Relaxed structures from a DFT study of Mo on As's site in As2Te3 (C2/m)

They can include metastable forms and reference structures, such as a clean host or a free molecule. Learned potentials proposed many of the starting structures, and made any amorphous part.

A periodic cell (As19MoTe30, atomic moments summing to 2.4 μB), relaxed in r2SCAN+rVV10 with forces of up to 0.17 eV/Å left:
50
Lattice="-0.8559 0 9.9521 7.3066 -10.0542 0.0239 7.3066 10.0542 0.0239" pbc="T T T"
Te 5.469 1.861 0.184
Te 5.46 -2.073 0.285
Te 5.403 6.034 0.325
Te 5.352 -6.11 0.413
Te 12.658 -0.001 0.434
As 10.159 -3.992 1.326
As 2.935 -2.065 1.381
As 10.136 -0.012 1.448
As 3.042 1.91 1.425
As 10.125 4.007 1.49
Te 7.402 4.035 2.639
Te 7.395 -0.07 2.676
Te 7.49 -4.131 2.769
Te 7.523 8.059 2.803
Te 7.64 -8.058 2.858
Te 3.65 -4.097 3.36
Te 10.893 -2.019 3.4
Te 3.812 -0.101 3.38
Te 10.839 1.981 3.441
Te 3.886 4.001 3.428
As 8.314 1.988 4.138
As 8.411 -2.062 4.204
As 8.682 -6.095 4.34
As 1.333 -0.055 4.279
As 8.49 6.045 4.259
As 5.238 2.279 5.46
As 5.153 6.129 5.67
As 5.303 -5.99 5.809
As 12.606 0.047 5.775
As 4.992 -1.795 6.145
Te 10.13 0 6.605
Te 2.874 1.886 6.589
Te 10.127 3.971 6.624
Te 10.021 -4.008 6.661
Te 2.432 -2.091 6.715
Te 6.26 4.139 7.057
Te 6.359 0.338 7.193
Te 6.289 -8.037 7.278
Te 6.222 -3.971 7.35
Te 6.215 8.074 7.251
Mo 3.861 -0.202 8.254
As 3.609 4.045 8.546
As 10.896 -1.966 8.575
As 10.831 1.957 8.587
As 3.589 -4.216 8.658
Te 8.425 -6.103 9.648
Te 8.362 -2.042 9.638
Te 1.399 -0.014 9.577
Te 8.299 1.962 9.594
Te 8.342 5.976 9.669

A periodic cell (As19MoTe30, charge +2, atomic moments summing to 1 μB), relaxed in r2SCAN+rVV10:
50
Lattice="-0.8559 0 9.9521 7.3066 -10.0542 0.0239 7.3066 10.0542 0.0239" pbc="T T T"
Te 5.465 -1.987 0.247
Te 5.452 1.958 0.247
Te 5.372 -6.102 0.399
Te 5.366 6.103 0.361
Te 12.664 0.022 0.484
As 10.083 -3.828 1.342
As 3.001 -2.133 1.442
As 10.115 0.047 1.434
As 10.11 3.932 1.388
As 3.019 1.994 1.543
Te 7.275 -0.004 2.533
Te 7.36 4.063 2.644
Te 7.439 -4.105 2.723
Te 7.621 -8.057 2.917
Te 7.566 8.024 2.85
Te 3.672 -4.072 3.365
Te 3.781 -0.053 3.431
Te 10.762 -1.977 3.462
Te 10.739 2.024 3.454
Te 3.831 4.029 3.519
As 8.227 -1.984 4.126
As 8.185 1.998 4.101
As 1.311 -0.047 4.348
As 8.502 6.021 4.31
As 8.61 -6.078 4.407
As 5.018 2.267 5.409
As 5.281 -2.141 5.681
As 5.295 6.133 5.746
As 5.409 -6.094 5.802
As 12.725 0.015 5.819
Te 10.215 0.023 6.567
Te 10.193 3.977 6.619
Te 10.108 -3.958 6.658
Te 2.808 -2.003 6.704
Te 2.71 1.95 6.694
Te 6.247 4.043 7.047
Te 6.051 -0.016 7.067
Te 6.328 -4.067 7.26
Te 6.322 8.076 7.342
Te 6.356 -8.079 7.369
Mo 3.672 -0.009 8.476
As 3.598 -4.206 8.569
As 10.941 -1.9 8.589
As 10.921 1.93 8.598
As 3.547 4.208 8.583
Te 8.353 -1.968 9.582
Te 8.355 1.985 9.559
Te 8.395 6.028 9.62
Te 8.402 -6.042 9.74
Te 1.281 0.024 9.718

A periodic cell (As19MoTe30, charge +3), relaxed in r2SCAN+rVV10 with forces of up to 0.14 eV/Å left:
50
Lattice="-0.8559 0 9.9521 7.3066 -10.0542 0.0239 7.3066 10.0542 0.0239" pbc="T T T"
Te 5.475 -1.964 0.223
Te 5.478 1.967 0.223
Te 5.371 -6.129 0.377
Te 5.384 6.133 0.373
Te 12.659 -0.001 0.472
As 10.124 -3.843 1.374
As 10.101 -0.001 1.428
As 10.111 3.842 1.371
As 3.056 -2.223 1.524
As 3.051 2.234 1.504
Te 7.242 -0.003 2.479
Te 7.361 -4.073 2.648
Te 7.354 4.067 2.645
Te 7.62 -8.048 2.912
Te 7.625 8.046 2.909
Te 3.684 -4.058 3.43
Te 3.686 4.046 3.429
Te 10.708 -2.008 3.481
Te 3.837 -0.008 3.48
Te 10.705 2.002 3.47
As 8.14 -1.988 4.094
As 8.141 1.984 4.093
As 8.477 -6.025 4.362
As 1.379 0 4.399
As 8.471 6.016 4.358
As 5.119 -2.081 5.537
As 5.129 2.08 5.55
As 5.398 -6.082 5.781
As 12.795 0.006 5.812
As 5.404 6.09 5.776
Te 10.266 0 6.515
Te 10.177 -3.982 6.619
Te 10.168 3.983 6.629
Te 2.739 -1.961 6.733
Te 2.739 1.958 6.726
Te 6.292 -4.006 7.141
Te 5.983 -0.006 7.076
Te 6.291 4.012 7.145
Te 6.375 -8.063 7.374
Te 6.376 8.073 7.372
As 3.576 -4.235 8.55
As 3.592 4.234 8.548
As 10.955 -1.889 8.577
Mo 3.58 -0.002 8.567
As 10.954 1.887 8.582
Te 8.381 -1.972 9.556
Te 8.378 1.958 9.554
Te 8.411 -6.017 9.691
Te 1.337 -0.007 9.728
Te 8.402 6.02 9.699

A periodic cell (As19MoTe30, charge +2, net moment 1 μB), relaxed in HSE06:
50
Lattice="-0.8559 0 9.9521 7.3066 -10.0542 0.0239 7.3066 10.0542 0.0239" pbc="T T T"
Te 5.447 -1.997 0.241
Te 5.439 1.958 0.23
Te 5.347 6.101 0.344
Te 5.35 -6.096 0.385
Te 12.65 0.014 0.464
As 10.106 -3.83 1.352
As 3.016 -2.137 1.427
As 10.132 0.053 1.436
As 10.122 3.935 1.382
As 3.038 1.969 1.53
Te 7.3 -0.004 2.514
Te 7.366 4.059 2.645
Te 7.461 -4.11 2.721
Te 7.593 8.035 2.847
Te 7.646 -8.067 2.908
Te 3.641 -4.072 3.349
Te 3.784 -0.05 3.417
Te 10.724 2.03 3.445
Te 10.75 -1.967 3.46
Te 3.801 4.03 3.547
As 8.233 -1.984 4.106
As 8.192 1.994 4.08
As 1.343 -0.046 4.332
As 8.49 6.007 4.275
As 8.596 -6.074 4.381
As 5.015 2.279 5.414
As 5.266 -2.141 5.713
As 5.399 -6.096 5.833
As 5.268 6.142 5.758
As 12.731 0.017 5.854
Te 10.236 0.022 6.58
Te 10.211 3.983 6.632
Te 10.112 -3.964 6.681
Te 2.82 -2 6.694
Te 2.731 1.949 6.675
Te 6.223 4.059 7.033
Te 6.038 -0.028 7.085
Te 6.307 -4.069 7.273
Te 6.297 8.062 7.347
Te 6.344 -8.072 7.388
Mo 3.661 -0.005 8.464
As 3.589 -4.198 8.568
As 10.929 -1.903 8.588
As 10.916 1.929 8.603
As 3.528 4.208 8.585
Te 8.38 -1.965 9.605
Te 8.385 1.982 9.579
Te 8.411 6.029 9.627
Te 1.277 0.03 9.742
Te 8.416 -6.039 9.759

A periodic cell (As19MoTe30, charge +1, net moment 2 μB), relaxed in HSE06:
50
Lattice="-0.8559 0 9.9521 7.3066 -10.0542 0.0239 7.3066 10.0542 0.0239" pbc="T T T"
Te 5.427 -1.999 0.25
Te 5.424 1.937 0.247
Te 5.367 -6.085 0.383
Te 5.346 6.069 0.373
Te 12.653 0.021 0.473
As 10.101 -3.83 1.341
As 2.964 -2.057 1.402
As 10.172 4.006 1.44
As 10.148 0.091 1.452
As 2.987 1.943 1.477
Te 7.324 -0.007 2.54
Te 7.457 -4.113 2.707
Te 7.404 4.063 2.671
Te 7.584 8.03 2.845
Te 7.624 -8.066 2.9
Te 3.689 -4.107 3.372
Te 10.769 -2.017 3.445
Te 3.766 -0.035 3.402
Te 10.748 1.971 3.473
Te 3.798 4.02 3.53
As 8.263 -2.006 4.108
As 8.225 1.981 4.101
As 1.326 -0.035 4.316
As 8.543 6.015 4.278
As 8.591 -6.071 4.357
As 5.011 2.284 5.379
As 5.27 -2.151 5.713
As 5.368 -6.087 5.832
As 5.264 6.138 5.759
As 12.708 0.008 5.867
Te 10.22 -0.028 6.615
Te 10.191 3.966 6.639
Te 10.114 -3.982 6.7
Te 2.826 -2.012 6.667
Te 2.735 1.955 6.655
Te 6.226 4.051 7.016
Te 6.057 -0.026 7.053
Te 6.309 -4.07 7.284
Te 6.299 8.054 7.346
Te 6.33 -8.06 7.367
Mo 3.678 0.035 8.432
As 3.616 -4.142 8.581
As 10.915 -1.884 8.613
As 10.901 1.985 8.609
As 3.518 4.211 8.595
Te 8.369 -1.96 9.603
Te 8.392 1.999 9.609
Te 8.385 -6.048 9.707
Te 1.23 0 9.72
Te 8.425 6.01 9.653

A periodic cell (As19MoTe30, net moment 3 μB), relaxed in HSE06:
50
Lattice="-0.8559 0 9.9521 7.3066 -10.0542 0.0239 7.3066 10.0542 0.0239" pbc="T T T"
Te 5.443 1.94 0.229
Te 5.411 -2.022 0.265
Te 5.404 6.058 0.323
Te 5.351 -6.076 0.371
Te 12.668 0.016 0.418
As 10.18 -3.888 1.299
As 2.937 -2.049 1.44
As 10.192 0.064 1.441
As 2.984 1.952 1.402
As 10.151 4.02 1.427
Te 7.439 -0.055 2.68
Te 7.43 4.032 2.719
Te 7.531 -4.119 2.776
Te 7.675 -8.055 2.939
Te 7.613 8.047 2.905
Te 3.697 -4.121 3.358
Te 10.937 -2.013 3.423
Te 3.838 -0.071 3.396
Te 10.844 1.981 3.427
Te 3.85 4.037 3.552
As 8.455 -2.048 4.174
As 8.351 1.983 4.158
As 8.57 6.008 4.308
As 8.648 -6.067 4.4
As 1.417 -0.018 4.354
As 4.998 2.268 5.371
As 5.223 -2.146 5.667
As 5.118 6.103 5.684
As 5.249 -6.095 5.792
As 12.567 0.012 5.779
Te 2.782 -2.038 6.631
Te 10.119 -0.016 6.645
Te 2.716 1.953 6.626
Te 10.088 3.949 6.645
Te 10.019 -3.984 6.706
Te 6.054 -0.079 7.044
Te 6.189 4.056 7
Te 6.234 -4.1 7.232
Te 6.21 8.06 7.217
Te 6.25 -8.079 7.275
Mo 3.659 -0.036 8.408
As 10.889 -1.928 8.541
As 3.607 -4.113 8.617
As 10.874 1.989 8.601
As 3.656 4.106 8.596
Te 8.377 -2.004 9.625
Te 8.375 1.969 9.632
Te 8.462 -6.074 9.691
Te 1.211 0.01 9.732
Te 8.391 6.025 9.667

A periodic cell (As19MoTe30, charge -1, net moment 2 μB), relaxed in HSE06 with forces of up to 0.11 eV/Å left:
50
Lattice="-0.8559 0 9.9521 7.3066 -10.0542 0.0239 7.3066 10.0542 0.0239" pbc="T T T"
Te 5.467 1.837 0.098
Te 5.46 -2.073 0.253
Te 5.351 6.055 0.29
Te 5.316 -6.098 0.415
Te 12.599 -0.021 0.4
As 10.16 -4.045 1.336
As 2.99 -2.05 1.367
As 10.113 -0.006 1.434
As 3.084 1.863 1.361
As 10.129 4.024 1.505
Te 7.471 -4.118 2.707
Te 7.397 -0.034 2.662
Te 7.419 4.072 2.669
Te 7.653 -8.084 2.769
Te 7.566 8.07 2.827
Te 3.792 4.058 3.331
Te 3.678 -4.085 3.365
Te 10.844 -2.003 3.385
Te 3.805 -0.067 3.357
Te 10.817 1.999 3.448
As 8.315 2.011 4.123
As 8.638 -6.095 4.223
As 8.382 -2.056 4.156
As 1.359 -0.023 4.254
As 8.532 6.056 4.251
As 5.328 2.351 5.545
As 5.098 6.197 5.663
As 12.539 0.07 5.786
As 5.312 -6.002 5.859
As 5.007 -1.828 6.354
Te 10.079 0.033 6.608
Te 2.952 1.891 6.568
Te 10.135 3.989 6.642
Te 9.984 -4.003 6.653
Te 2.444 -2.087 6.664
Te 6.412 0.554 7.118
Te 6.248 4.273 7.072
Te 6.14 8.103 7.225
Te 6.251 -8.058 7.289
Te 6.211 -4.092 7.46
Mo 3.949 -0.237 8.169
As 3.592 4.041 8.527
As 10.805 -1.965 8.558
As 10.79 1.965 8.61
As 3.562 -4.221 8.672
Te 1.495 -0.047 9.518
Te 8.438 -6.114 9.631
Te 8.325 -2.017 9.651
Te 8.321 2.018 9.661
Te 8.346 5.985 9.707

A periodic cell (As19MoTe30, charge -2, net moment 1 μB), relaxed in HSE06:
50
Lattice="-0.8559 0 9.9521 7.3066 -10.0542 0.0239 7.3066 10.0542 0.0239" pbc="T T T"
Te 5.431 -1.904 0.079
Te 5.432 1.903 0.073
Te 5.414 -5.983 0.311
Te 12.68 -0.002 0.332
Te 5.416 5.987 0.306
As 2.988 -1.947 1.262
As 10.181 -0.001 1.35
As 2.991 1.947 1.262
As 10.275 -4.07 1.478
As 10.272 4.073 1.483
Te 7.523 -4.044 2.713
Te 7.522 -0.002 2.723
Te 7.52 4.044 2.711
Te 7.587 -8.075 2.777
Te 7.585 8.074 2.781
Te 3.813 -0.002 3.316
Te 3.749 -3.999 3.402
Te 10.978 -2.016 3.445
Te 10.975 2.016 3.448
Te 3.753 3.999 3.398
As 8.595 -6.087 4.215
As 8.504 -2.029 4.196
As 1.386 -0.001 4.206
As 8.5 2.028 4.193
As 8.592 6.085 4.219
As 5.032 -5.91 5.675
As 5.029 5.913 5.668
As 12.567 0.004 5.767
As 4.985 -1.476 6.165
As 4.984 1.463 6.154
Te 10.122 0.003 6.621
Te 9.933 -4.029 6.695
Te 2.43 -2.017 6.693
Te 2.436 2.012 6.699
Te 9.935 4.029 6.7
Te 6.087 -3.908 7.125
Te 6.083 3.906 7.11
Te 6.11 -7.955 7.181
Te 6.103 7.959 7.18
Te 6.81 0.006 7.63
Mo 3.923 -0.006 8.002
As 3.575 -4.056 8.539
As 3.582 4.055 8.538
As 10.853 -2.013 8.551
As 10.859 2.019 8.561
Te 1.488 -0.002 9.421
Te 8.396 -6.028 9.694
Te 8.357 -2.051 9.726
Te 8.365 2.054 9.729
Te 8.391 6.024 9.693

A periodic cell (As19MoTe30, charge -3), relaxed in HSE06:
50
Lattice="-0.8559 0 9.9521 7.3066 -10.0542 0.0239 7.3066 10.0542 0.0239" pbc="T T T"
Te 5.448 -1.89 0.031
Te 5.451 1.892 0.034
Te 5.378 -6.006 0.32
Te 12.644 0.001 0.337
Te 5.381 6.008 0.318
As 3.032 -1.94 1.233
As 3.031 1.945 1.229
As 10.134 0.001 1.339
As 10.25 -4.075 1.485
As 10.246 4.08 1.486
Te 7.628 -8.068 2.826
Te 7.507 -4.065 2.769
Te 7.5 -0.004 2.775
Te 7.505 4.061 2.768
Te 7.626 8.068 2.824
Te 3.883 -0.002 3.28
Te 3.793 -4.004 3.401
Te 10.978 -2.019 3.435
Te 10.974 2.018 3.436
Te 3.798 4.002 3.401
As 8.512 -2.038 4.219
As 1.47 0.002 4.233
As 8.507 2.037 4.218
As 8.644 -6.105 4.261
As 8.64 6.107 4.26
As 4.984 -5.92 5.647
As 4.985 5.92 5.646
As 12.558 0.002 5.788
As 5.009 -1.468 6.165
As 5.006 1.463 6.162
Te 10.116 0.002 6.605
Te 9.887 -4.035 6.701
Te 2.401 -2.007 6.676
Te 2.399 2 6.673
Te 9.887 4.033 6.702
Te 6.064 -3.997 7.121
Te 6.065 3.996 7.118
Te 6.079 -7.95 7.201
Te 6.079 7.954 7.2
Te 6.843 -0.001 7.579
Mo 3.973 0.001 7.93
As 3.551 -4.059 8.497
As 3.558 4.058 8.501
As 10.855 -2.037 8.565
As 10.857 2.042 8.572
Te 1.544 -0.002 9.399
Te 8.376 -6.047 9.689
Te 8.345 -2.072 9.727
Te 8.345 2.067 9.728
Te 8.372 6.044 9.688

A periodic cell (As19MoTe30, charge +1), relaxed in HSE06 with forces of up to 0.12 eV/Å left:
50
Lattice="-0.8559 0 9.9521 7.3066 -10.0542 0.0239 7.3066 10.0542 0.0239" pbc="T T T"
Te 5.445 -2.037 0.221
Te 5.452 1.839 0.152
Te 5.385 6.021 0.306
Te 5.289 -6.106 0.393
Te 12.567 -0.006 0.364
As 10.164 -4.071 1.345
As 2.96 -1.993 1.323
As 3.084 1.837 1.421
As 10.117 -0.157 1.468
As 10.167 4.162 1.557
Te 7.501 -4.17 2.75
Te 7.363 -0.111 2.682
Te 7.335 4.064 2.668
Te 7.492 8.104 2.8
Te 7.642 -8.095 2.873
Te 3.603 -4.105 3.328
Te 10.868 -1.988 3.39
Te 3.799 -0.152 3.377
Te 10.789 2.003 3.413
Te 3.874 4.025 3.486
As 8.297 1.991 4.101
As 8.378 -2.094 4.177
As 8.386 6.057 4.2
As 8.646 -6.11 4.316
As 1.346 -0.068 4.269
As 5.36 2.466 5.512
As 5.134 6.212 5.678
As 5.328 -6.03 5.844
As 12.621 0.063 5.782
As 5.105 -1.776 6.376
Te 10.126 -0.017 6.546
Te 3.065 1.833 6.624
Te 10.134 3.998 6.596
Te 10.006 -4.02 6.668
Te 2.604 -2.039 6.726
Te 6.284 4.312 7.094
Te 6.509 0.597 7.342
Te 6.194 8.107 7.253
Te 6.183 -8.068 7.356
Te 6.21 -4.112 7.449
Mo 4.016 -0.225 8.206
As 10.686 1.84 8.464
As 3.609 4.053 8.544
As 3.542 -4.263 8.632
As 10.864 -2.005 8.581
Te 8.089 1.808 9.413
Te 1.552 -0.002 9.503
Te 8.467 -6.128 9.688
Te 8.365 -2.102 9.679
Te 8.328 6.007 9.669

A periodic cell (As19MoTe30, charge +1, net moment 2 μB), relaxed in HSE06 with forces of up to 0.11 eV/Å left:
50
Lattice="-0.8559 0 9.9521 7.3066 -10.0542 0.0239 7.3066 10.0542 0.0239" pbc="T T T"
Te 5.457 1.875 0.173
Te 5.458 -2.105 0.275
Te 5.37 6.005 0.267
Te 5.287 -6.114 0.384
Te 12.587 0.001 0.36
As 10.116 -4.023 1.18
As 2.934 -2.024 1.288
As 3.075 1.83 1.424
As 10.142 -0.126 1.489
As 10.186 4.165 1.565
Te 7.367 4.043 2.74
Te 7.531 -4.193 2.828
Te 7.433 -0.111 2.752
Te 7.517 8.08 2.825
Te 7.677 -8.08 2.896
Te 3.613 -4.093 3.328
Te 3.821 -0.123 3.344
Te 10.938 -2.012 3.357
Te 10.854 1.979 3.396
Te 3.919 4.059 3.502
As 8.48 -2.114 4.222
As 8.379 1.969 4.165
As 1.369 -0.066 4.29
As 8.417 6.05 4.254
As 8.669 -6.116 4.377
As 5.13 2.447 5.308
As 5.125 6.193 5.691
As 5.256 -6.003 5.837
As 12.607 0.067 5.787
As 5.086 -1.768 6.293
Te 10.125 -0.034 6.565
Te 2.935 1.847 6.594
Te 10.082 3.991 6.595
Te 9.997 -3.999 6.651
Te 2.605 -2.062 6.687
Te 6.206 4.17 6.997
Te 6.17 8.103 7.283
Te 6.156 -8.024 7.355
Te 6.154 -4.012 7.425
Te 6.633 0.482 7.471
Mo 4.03 -0.186 8.245
As 10.673 1.885 8.478
As 3.609 4.008 8.506
As 10.883 -1.979 8.562
As 3.563 -4.203 8.661
Te 1.517 0.009 9.509
Te 8.092 1.837 9.496
Te 8.44 -6.131 9.622
Te 8.334 -2.057 9.628
Te 8.327 6.012 9.68

A periodic cell (As19MoTe30, charge -3, net moment 2 μB), relaxed in HSE06 with forces of up to 0.13 eV/Å left:
50
Lattice="-0.8559 0 9.9521 7.3066 -10.0542 0.0239 7.3066 10.0542 0.0239" pbc="T T T"
Te 5.431 -1.936 0.097
Te 5.431 1.913 0.086
Te 5.394 -5.994 0.317
Te 5.391 6.02 0.309
Te 12.63 -0.008 0.387
As 2.969 -2.006 1.225
As 2.973 1.984 1.217
As 10.254 -4.132 1.449
As 10.125 -0.004 1.399
As 10.264 4.142 1.474
Te 7.506 -4.08 2.735
Te 7.476 -0.001 2.74
Te 7.511 4.08 2.726
Te 7.588 -8.061 2.775
Te 7.587 8.057 2.792
Te 3.815 -0.004 3.207
Te 3.777 -3.99 3.387
Te 10.939 -2.005 3.428
Te 10.941 2.012 3.444
Te 3.775 3.995 3.352
As 1.411 0 4.149
As 8.631 -6.101 4.23
As 8.484 -2.045 4.192
As 8.479 2.047 4.185
As 8.634 6.096 4.25
As 5.14 -6.057 5.732
As 5.127 6.076 5.723
As 12.477 0.007 5.797
As 5.017 1.234 6.05
As 5.002 -1.311 6.162
Te 9.976 -4.008 6.666
Te 2.406 -2.026 6.703
Te 10.037 0.009 6.656
Te 2.482 2.003 6.71
Te 9.989 4.005 6.673
Te 6.154 -4.106 7.126
Te 6.145 4.104 7.076
Te 6.126 -8.053 7.235
Te 6.084 8.06 7.251
Te 6.755 0.072 7.693
Mo 3.895 -0.027 8.088
As 3.634 -4.054 8.417
As 3.676 4.058 8.439
As 10.81 -2.01 8.595
As 10.84 2.032 8.64
Te 1.442 -0.02 9.442
Te 8.401 -6.017 9.626
Te 8.389 6.003 9.636
Te 8.318 -2.06 9.745
Te 8.357 2.099 9.763

A periodic cell (As19MoTe30, net moment 1 μB), relaxed in HSE06 with forces of up to 0.11 eV/Å left:
50
Lattice="-0.8559 0 9.9521 7.3066 -10.0542 0.0239 7.3066 10.0542 0.0239" pbc="T T T"
Te 5.447 1.849 0.135
Te 5.441 -2.077 0.264
Te 5.363 6.047 0.293
Te 5.298 -6.113 0.399
Te 12.594 0.012 0.38
As 10.156 -4.027 1.325
As 2.957 -2.03 1.365
As 10.121 -0.013 1.446
As 3.065 1.886 1.392
As 10.115 4.049 1.49
Te 7.494 -4.126 2.717
Te 7.405 -0.049 2.674
Te 7.395 4.052 2.665
Te 7.646 -8.076 2.815
Te 7.546 8.08 2.805
Te 3.634 -4.103 3.322
Te 3.803 -0.085 3.347
Te 10.872 -2.006 3.372
Te 10.823 1.99 3.411
Te 3.825 4.037 3.375
As 8.33 2.002 4.126
As 8.409 -2.065 4.158
As 8.475 6.046 4.22
As 8.655 -6.088 4.255
As 1.359 -0.032 4.259
As 5.3 2.368 5.54
As 5.168 6.184 5.685
As 5.31 -5.987 5.849
As 12.559 0.072 5.763
As 5.032 -1.839 6.349
Te 10.042 -4.006 6.639
Te 10.097 0.011 6.587
Te 2.938 1.89 6.573
Te 10.133 4.003 6.602
Te 2.484 -2.064 6.681
Te 6.281 4.243 7.105
Te 6.362 0.505 7.187
Te 6.188 8.125 7.229
Te 6.236 -8.046 7.28
Te 6.217 -4.06 7.463
Mo 3.919 -0.22 8.204
As 10.747 1.948 8.544
As 3.591 4.068 8.533
As 10.835 -1.96 8.573
As 3.566 -4.21 8.697
Te 1.462 -0.011 9.538
Te 8.443 -6.104 9.636
Te 8.352 -2.038 9.646
Te 8.268 1.961 9.598
Te 8.338 5.994 9.684

A periodic cell (As19MoTe30, charge +3), relaxed in HSE06:
50
Lattice="-0.8559 0 9.9521 7.3066 -10.0542 0.0239 7.3066 10.0542 0.0239" pbc="T T T"
Te 5.468 -1.956 0.206
Te 5.465 1.962 0.202
Te 5.356 -6.121 0.36
Te 5.366 6.123 0.357
Te 12.638 -0.001 0.453
As 10.141 -3.835 1.379
As 10.113 -0.001 1.429
As 10.13 3.835 1.374
As 3.085 -2.254 1.515
As 3.079 2.268 1.492
Te 7.264 -0.003 2.479
Te 7.376 -4.08 2.645
Te 7.37 4.074 2.643
Te 7.658 -8.053 2.902
Te 7.666 8.048 2.896
Te 3.66 -4.067 3.441
Te 3.661 4.054 3.438
Te 10.695 -2.008 3.465
Te 3.843 -0.008 3.5
Te 10.691 2.004 3.459
As 8.158 -1.996 4.068
As 8.157 1.99 4.066
As 8.474 -6.005 4.336
As 8.469 5.998 4.333
As 1.404 0 4.391
As 5.11 -2.057 5.557
As 5.12 2.059 5.569
As 5.368 -6.079 5.796
As 12.779 0.004 5.839
As 5.373 6.083 5.791
Te 10.28 0.002 6.544
Te 10.176 -3.999 6.635
Te 10.17 4.002 6.644
Te 2.755 -1.943 6.728
Te 2.759 1.941 6.724
Te 6.264 -4.002 7.132
Te 5.954 -0.004 7.12
Te 6.267 4.005 7.136
Te 6.345 -8.056 7.362
Te 6.346 8.06 7.359
As 3.574 -4.234 8.542
As 3.59 4.236 8.538
As 10.941 -1.892 8.578
Mo 3.552 -0.006 8.584
As 10.941 1.891 8.583
Te 8.397 -1.977 9.577
Te 8.395 1.963 9.577
Te 8.439 -6.019 9.699
Te 1.348 -0.007 9.749
Te 8.431 6.024 9.705

A periodic cell (As19MoTe30, charge +2, net moment 1 μB), relaxed in DD-RSH-CAM:
50
Lattice="-0.8559 0 9.9521 7.3066 -10.0542 0.0239 7.3066 10.0542 0.0239" pbc="T T T"
Te 5.454 1.97 0.23
Te 5.447 -2.005 0.251
Te 5.365 -6.1 0.39
Te 5.36 6.104 0.353
Te 12.664 0.015 0.473
As 10.089 -3.838 1.35
As 2.982 -2.117 1.44
As 10.119 0.051 1.434
As 10.117 3.944 1.397
As 3.022 1.971 1.529
Te 7.287 -0.005 2.505
Te 7.359 4.065 2.635
Te 7.442 -4.106 2.708
Te 7.587 8.039 2.849
Te 7.649 -8.061 2.908
Te 3.662 -4.086 3.364
Te 3.798 -0.051 3.421
Te 10.748 -1.971 3.471
Te 10.72 2.017 3.468
Te 3.81 4.041 3.54
As 8.21 -1.987 4.114
As 8.171 1.995 4.089
As 1.343 -0.043 4.349
As 8.5 6.011 4.292
As 8.597 -6.067 4.398
As 5.025 2.259 5.408
As 5.268 -2.133 5.692
As 5.276 6.13 5.746
As 5.41 -6.096 5.819
As 12.751 0.016 5.843
Te 10.24 0.018 6.558
Te 10.21 3.972 6.619
Te 10.108 -3.956 6.671
Te 2.805 -2.009 6.688
Te 2.718 1.957 6.671
Te 6.059 -0.021 7.071
Te 6.22 4.049 7.057
Te 6.31 -4.064 7.277
Te 6.356 -8.068 7.396
Te 6.309 8.056 7.352
Mo 3.667 -0.007 8.453
As 3.605 -4.185 8.568
As 10.94 -1.905 8.583
As 10.927 1.935 8.596
As 3.552 4.192 8.582
Te 8.365 -1.961 9.59
Te 8.375 1.988 9.573
Te 8.4 6.025 9.63
Te 1.255 0.029 9.745
Te 8.406 -6.043 9.751

A periodic cell (As19MoTe30, charge +1, net moment 2 μB), relaxed in DD-RSH-CAM:
50
Lattice="-0.8559 0 9.9521 7.3066 -10.0542 0.0239 7.3066 10.0542 0.0239" pbc="T T T"
Te 5.45 1.968 0.248
Te 5.443 -1.999 0.253
Te 5.379 -6.09 0.384
Te 5.351 6.09 0.361
Te 12.667 0.02 0.494
As 10.085 -3.842 1.325
As 2.953 -2.076 1.435
As 10.124 0.072 1.438
As 10.149 3.995 1.412
As 3.009 1.961 1.499
Te 7.316 -0.002 2.531
Te 7.429 -4.109 2.707
Te 7.388 4.062 2.653
Te 7.599 8.023 2.845
Te 7.642 -8.048 2.902
Te 3.692 -4.107 3.37
Te 3.783 -0.053 3.395
Te 10.767 -1.991 3.456
Te 10.739 1.991 3.48
Te 3.812 4.057 3.526
As 8.238 -1.997 4.108
As 8.2 1.989 4.115
As 1.326 -0.031 4.335
As 8.535 6.012 4.301
As 8.603 -6.062 4.392
As 4.992 2.267 5.394
As 5.275 -2.132 5.682
As 5.393 -6.094 5.832
As 12.744 -0.001 5.85
As 5.245 6.128 5.761
Te 10.242 -0.007 6.578
Te 2.678 1.97 6.638
Te 10.205 3.942 6.631
Te 10.097 -3.948 6.695
Te 2.8 -2.024 6.65
Te 6.044 -0.011 7.041
Te 6.196 4.03 7.061
Te 6.306 -4.061 7.293
Te 6.347 -8.078 7.39
Te 6.308 8.048 7.359
Mo 3.659 -0.007 8.43
As 3.638 -4.132 8.582
As 10.937 -1.91 8.598
As 10.921 1.975 8.607
As 3.573 4.158 8.596
Te 8.366 -1.95 9.589
Te 8.381 1.992 9.585
Te 8.409 6.019 9.636
Te 8.397 -6.052 9.711
Te 1.232 0.012 9.741

A periodic cell (As19MoTe30, net moment 3 μB), relaxed in DD-RSH-CAM with forces of up to 0.12 eV/Å left:
50
Lattice="-0.8559 0 9.9521 7.3066 -10.0542 0.0239 7.3066 10.0542 0.0239" pbc="T T T"
Te 5.459 1.949 0.237
Te 5.431 -2.018 0.274
Te 5.414 6.07 0.323
Te 5.373 -6.084 0.384
Te 12.678 0.013 0.425
As 10.163 -3.91 1.302
As 2.927 -2.07 1.449
As 10.167 0.044 1.428
As 2.973 1.972 1.433
As 10.15 3.987 1.433
Te 7.419 -0.06 2.65
Te 7.423 4.05 2.692
Te 7.513 -4.11 2.754
Te 7.693 -8.061 2.946
Te 7.632 8.044 2.927
Te 3.728 -4.125 3.385
Te 10.935 -2.003 3.426
Te 3.879 -0.055 3.409
Te 10.826 1.988 3.44
Te 3.859 4.047 3.525
As 8.311 1.985 4.144
As 8.438 -2.049 4.175
As 8.588 6 4.34
As 8.662 -6.053 4.411
As 1.448 -0.019 4.39
As 5.016 2.186 5.392
As 5.182 -2.113 5.624
As 5.089 6.071 5.648
As 5.252 -6.078 5.776
As 12.59 0.014 5.765
Te 2.744 -2.033 6.643
Te 10.13 0.001 6.628
Te 2.693 1.96 6.632
Te 10.083 3.956 6.649
Te 9.992 -3.98 6.697
Te 6.04 -0.042 7.028
Te 6.174 4.042 7.013
Te 6.236 -4.073 7.229
Te 6.208 8.044 7.205
Te 6.258 -8.069 7.282
Mo 3.661 -0.036 8.422
As 10.924 -1.933 8.539
As 3.626 -4.129 8.617
As 10.891 1.981 8.59
As 3.668 4.1 8.59
Te 8.376 -1.997 9.611
Te 8.369 1.984 9.617
Te 8.441 -6.076 9.692
Te 8.39 6.035 9.669
Te 1.212 0.002 9.751
